Calculated properties

Calculations on cubic Br6 Na2 Os1 (space group Fm-3m) with GGA-PBEsol yield a volume per atom of 28.1 Å³ per atom.
Calculations on orthorhombic O2 Zr1 (space group Pca2₁) with PET-OMAD-S (machine-learned potential) yield a volume per atom of 11.2 Å³ per atom. When it is measured, the volume is 11.28 Å³/atom (diffraction).
Calculations on wurtzite HgSe with rVV10 yield a volume per atom of 31.1 Å³ per atom. When HgSe (F-43m) is measured, the volume is 27.98 Å³/atom (diffraction).
With GGA-PBE, we obtain for tetragonal Mn1 N1 (space group I-4m2) (-1.5% biaxial strain in the (001) plane) a volume per atom of 9.9 Å³ per atom.
With MS2, we obtain for In3AlN4 (space group Pc) a volume per atom of 14.1 Å³ per atom.
With SevenNet-l3i5+D3(BJ) (machine-learned potential), we obtain for orthorhombic ordered Ta₀.₅Nb₀.₅Sb (space group Imm2) (remark: doubtful: it relaxed to a cell whose proportions differ from the given one's by over 8%) a volume per atom of 20.4 Å³ per atom.
Calculations on tetragonal ordered Zr₀.₅Ti₀.₅N (space group P4/mmm) with GGA-PBEsol yield a volume per atom of 10.7 Å³ per atom.
With GGA-PBEsol, we obtain for Ga3AsSb2 (space group I-4m2) (+2.4% uniaxial strain along [001]) a volume per atom of 26.8 Å³ per atom.